Cs2LuYSi2S8 (P1) by HSE06 => calculated band gap 3.98 eV
La$_{3}$AsTe$_{3}$ (P2$_{1}$3, cubic) by HSE06 => calculated band gap 1.29 eV
BaPb2O3 (P-3) by HSE06 => calculated band gap 2.95 eV
MgLi$_{2}$GeSe$_{4}$ (I-42m, tetragonal) by HSE06 => calculated band gap 2.72 eV
monoclinic Al31BiSb16As16 (C2, #5), spin polarisation off by HSEsol => calculated band gap 0.69 eV
GaPO$_{4}$ (Pbca, orthorhombic) by HSE06 => calculated band gap 6.64 eV; vs experiment: GaPO4 (P3121): band gap 7.1 eV
ZnAl2GeAs4 (I-42m) by DD-r2SCANH with spin-orbit coupling => calculated band gap 1.57 eV
ZnY$_{2}$Se$_{4}$ (Pnma, orthorhombic) by HSE06 => calculated band gap 2.75 eV